Computed values

We ran r²SCAN on MnCrSbO6 (P42nm) and found that its largest atomic magnetic moment is 2.46 μ_B, its net magnetization is 0.00 T and its energetic preference for ferromagnetism over the lowest-lying alternative ordering is -23 meV per magnetic atom. We ran r2SCAN+U on Tl3MnCl5 (P63/mcm) and found that its heat of formation is -1.30 eV/atom. We ran r2SCAN+rVV10 on CsBaCl$_3$ (Pnma) and found that its heat of formation is -2.68 eV/atom. When KBaLaI$_6$ (P312) is calculated with r²SCAN, the net spin moment is 0.00 μB/atom. We ran r2SCAN+U+rVV10 on CoPtI$_6$ (R$\bar{3}$) and found that its net spin moment is 0.00 μB/atom. We ran r2SCAN+U on cobaltic fluoride (CoF$_3$) (C2/c) and found that its largest altermagnetic splitting between spin-up and spin-down bands is 0.27 eV, its average altermagnetic spin splitting is 0.061 eV and its energy gain of the most stable altermagnetic configuration over the lowest non-altermagnetic one is 34.6 meV per magnetic atom. In the lab, Sr3OsO6 (cubic B-site-ordered double perovskite, Fm-3m) shows a saturation moment per atom of 0.077 μB (film, 1.9 K, SQUID-VSM magnetometry). We ran r²SCAN on Sr$_3$OsO$_6$ (P2$_1$/c) and found that its net spin moment is 0.00 μB/atom. We ran r2SCAN+U+rVV10 on RbFeCl4 (Cc) and found that its heat of formation is -1.47 eV/atom.